Q: What does DFT (r2SCAN) give for orthorhombic Nb7Ti2S in Amm2, orthorhombic?
A: The calculated density is 7.44 g/cm³, the decomposition energy ΔE_d (compound minus competing phases) is 63 meV per atom, the cohesive energy per atom is 6.03 eV/atom and the N(E_F) is 1.13 per eV per atom.

Q: What does DFT-PBEsol give for trigonal ZnAuCaP2 in P3m1, trigonal (wavelength: 633, thickness: 10)?
A: The minimum plasma energy over polarizations is 2.63 eV, the reflectivity at 633 nm is 30 %, the quasi-static Q_LSPR (−ε_1/ε_2) at 633 nm is 0.00, the lightness L* is 64, the CIELAB red–green component is -2 and the CIELAB b* is -3.

Q: What does hybrid DFT (HSE06) give for CaMg3GeN4 in Cm?
A: The average volume per atom is 12.7 A^3/atom.

Q: What does DFT (r2SCAN) give for TlClO3 in R3m?
A: The highest zone-centre vibrational wavenumber excluding the longitudinal-optical (LO) shift is 929 cm^-1, the frequency of the most intense Raman mode in the 120–400 cm⁻¹ range is 141 cm^-1, the Raman efficiency of the most intense line between 120 and 400 cm⁻¹ is 135.6 10⁻⁹ per cm and steradian, the combined scattering efficiency of all Raman peaks from 120 to 400 cm⁻¹ (longitudinal optical phonons omitted) is 135.6 10⁻⁹ per cm and steradian and the Raman area ratio A_peak/A_total (strongest peak within 120–400 cm⁻¹ over full spectrum) is 23 %.

Q: What does DFT (r2SCAN) give for K3TlF4 in R3m?
A: The effective hole mass m_h* along the direction of largest mass is 0.66 m_e, the vertical energy spacing from the valence band edge to the next band below is 2.83 eV, the closest approach in energy of the next band to the lowest conduction band in the vicinity of the CBM is 1.09 eV, the minimum splitting between the top two valence bands near the VBM is 2.73 eV, the max(⟨m_e*⟩, ⟨m_h*⟩) is 0.75 m_e and the heavier-to-lighter carrier mean effective mass ratio is 1.14.

Task: estimate the DFT (r2SCAN) result for tetragonal TaBaNF4 in P4, tetragonal.
Answer: calculated density 5.97 g/cm³ and cohesive energy per atom 5.78 eV/atom

Task: estimate the r²SCAN+rVV10 result for K3Ba3AsP2 in Cmcm (remark: without LO-TO splitting).
Answer: highest optical phonon frequency at Γ 206 cm^-1

Q: What does optB86b-vdW give for trigonal In2Tl3F7 in P312, trigonal?
A: The net magnetization is 0.00 μB/atom.

Task: estimate the optB86b-vdW result for monoclinic Hg4BF5 in Cm, monoclinic.
Answer: net magnetization 0.00 μB/atom

Q: What does DFT (r2SCAN) give for trigonal Au3RbTe2 in P-3m1, trigonal?
A: The calculated band gap is 1.77 eV.

Q: What does DFT (r2SCAN) give for Re3H in P6322?
A: The net magnetization is 0.00 μB/atom.

Task: estimate the r²SCAN+rVV10, averaged at 300 K result for orthorhombic ordered ZrI1.5Br0.5 in Pmn21, orthorhombic.
Answer: direction-averaged hole mass 0.93 m_e

Q: What does r²SCAN+rVV10 give for CsCuZnS2 in I-4m2?
A: The static k value is 10.2.

Task: estimate the r²SCAN+rVV10 result for Cr3Si-type BeMo3.
Answer: E_f 0.01 eV/atom

Q: What does DFT (r2SCAN) give for RbC8 in Pmmm?
A: The average volume per atom is 13.4 A^3/atom.

Q: What does hybrid DFT (HSE06) give for rhombohedral AlBiO3 in R3m, rhombohedral?
A: The calculated lowest direct bandgap is 4.15 eV.

Task: estimate the DFT (r2SCAN) result for orthorhombic Mn2ThSiC in Cmcm, orthorhombic.
Answer: net magnetization 0.00 μB/atom

Task: estimate the DFT (r2SCAN) result for HfAlGe in Cmcm.
Answer: average volume per atom 17.7 A^3/atom

Q: What does DFT-PBEsol give for tetragonal Li2CsBN2 in I4/mmm, tetragonal?
A: The average volume per atom is 13.3 A^3/atom.

Q: What does DFT (r2SCAN) give for tetragonal AlIn3HgMg5 in P4mm, tetragonal?
A: The spectral width of the hyperbolic region is 0.00 eV, the C* is 1, the lightness L* is 93, the CIELAB red–green component is 1, the CIELAB b* is -1 and the solar absorptivity of a planar surface is 16 %.

Task: estimate the DFT (r2SCAN) result for cubic ScKCs2F6 in Fm-3m, cubic.
Answer: clamped-ion dielectric permittivity ε(∞) 2.22, lowest optic-mode frequency ω_opt,min 46 cm^-1, highest phonon frequency at Γ with the non-analytical term correction 532 cm^-1, maximum principal refractive index n_max 1.49 and maximum principal value of the scandium Born effective charge tensor 3.38 e

Task: estimate the DFT (r2SCAN) result for rhombohedral Cu2Ac3Se2 in R-3m, rhombohedral.
Answer: E_f -1.30 eV/atom

Task: estimate the DFT (r2SCAN) result for tetragonal CdPbGeS4 in I-4, tetragonal.
Answer: ε_elec from r2SCAN 7.37

Task: estimate the DFT (r2SCAN) result for Rh2Cd5 in Pbam.
Answer: calculated density 9.65 g/cm³, decomposition energy ΔE_d (compound minus competing phases) -22 meV per atom, cohesive energy per atom 2.52 eV/atom and N(E_F) 0.40 per eV per atom

Q: What does r²SCAN+rVV10 give for orthorhombic Pd2Cs3Ge2Br in Cmcm, orthorhombic?
A: The net magnetization is 0.00 μB/atom.

Task: estimate the r²SCAN+rVV10 result for hexagonal TlHgSb in P63/mmc, hexagonal.
Answer: net magnetization 0.00 μB/atom

Q: What does DFT (r2SCAN) give for Ti3O in P6322?
A: The calculated band gap is 0.00 eV.

Q: What does hybrid DFT (HSE06) give for NbSbO4 in Pna21?
A: The calculated band gap is 3.72 eV.
As measured, NbSbO4 (Pna21) has a band gap of 3.1 eV (powder, diffuse reflectance).

Task: estimate the phonons alone in PBEsol, at 300 K result for YAuSiH in P-3m1.
Answer: electron mean free path λ (300 K) 7.2 nm

Q: What does DFT (r2SCAN) give for tetragonal Al3Ga2Li in P4/mmm, tetragonal?
A: The E_f is -0.09 eV/atom.

Task: estimate the DFT (r2SCAN) result for orthorhombic AuLiCs2O2 in Fmmm, orthorhombic.
Answer: average volume per atom 25.5 A^3/atom

Q: What does DFT (r2SCAN) give for LiSn3 in I4/mmm?
A: The net magnetization is 0.00 μB/atom.